Computed values

compound  space group  case  measured  functional  cell volume per atom [Å3/atom]
Ni3B  R-3c  -  Ni3B (Pnma): volume = 9.48 Å³/atom (293 K, diffraction)  rMS-RPBEl  9.9
B2 Co1 Ni1  #38  -  -  rMS-RPBEl  7.8
As2 S1 Te2  #166  pressure: 1 GPa  -  PET-MAD-S 1.6+D3(BJ) (machine-learned potential)  25.0
S2 Se4 W3  #156  -  -  rVV10  20.4
Ag1 S1 Se1 Tl1  #24  -  -  HSE06  27.4
Nb2Os  P-3m1  -  -  HSE06  16.3
GeSeTe  C2/m  -  -  r2SCAN+rVV10  25.8
Cl6 Na1 Rb1 Te1  #149  -  -  r2SCAN+D3(BJ)  32.2
hcp Ag  -  -  volume = 17.81 Å³/atom (diffraction)  EAM (force field)  17.1
Al2 As4 B1 Ga1  #156  -  -  TPSS  21.0
Cd1 Mg2 O3  #164  pressure: 4 GPa  -  AM05  10.5
Au1 Pd1 Zn1  #107  biaxially strained by +1.5% in the (001) plane  -  r2SCAN  15.2
GaAlN2  Cm  -  -  PBEsol  10.9
H1 Sc1 Te1  #187  -  -  PBE0  16.5
Nb1 W6  #166  -  -  HSE12s  16.0
Br3 Cd1 Cl3 Rb1 Sb1  #1  -  -  r2SCAN  35.3
Cd1 Cl2 O2 Pb1 Sr1  #8  -  -  SevenNet-l3i5 (machine-learned potential)  22.7
In1 O3 Sc1  #194  -  -  PET-OMAD-S (machine-learned potential)  12.7
Al1 N1  #136  -  Al1 N1 (P63mc): volume = 10.43 Å³/atom (diffraction)  TM  10.8
Se1 Ti1  #187  -  Se1 Ti1 (P63/mmc): volume = 17.06 Å³/atom (diffraction)  PET-OMAD-S (machine-learned potential)  16.5
Bi1 Rh1 Se1  #198  -  -  PBEsol  20.6
β-Ta2H  C222  -  -  HSE06  12.9
Ag1 F6 Ti1  #2  biaxially strained by +0.5% in the (001) plane  unstrained Ag1 F6 Ti1 (P-1): volume = 14.10 Å³/atom (diffraction)  PBEsol  14.7
Ge5 Sr1 Te6  #12  -  -  PET-OMat-S (machine-learned potential)  29.7
Mo2 Ni1 Ru1  #47  -  -  revTPSS  13.7
Pt5 W1  #189  pressure: 6 GPa  -  r2SCAN+SOC  15.0
Al1 As2 Y1  #156  -  -  vdW-DF2  30.6
Al2B3N5  I-4m2  -  -  r2SCAN  7.6
Br3 Sc1  #148  -  -  PET-OMAD-S+D3(BJ) (machine-learned potential)  27.5
Hf3 In8 Ta1  #139  -  -  r2SCAN+SOC  22.8
CaO  P63/mmc  +0.75% biaxial strain in the (0001) plane  unstrained CaO (Fm-3m): volume = 13.91 Å³/atom (diffraction)  PBEsol  13.7
Pt2B  P63/mmc  -  -  PET-OMat-S (machine-learned potential)  13.0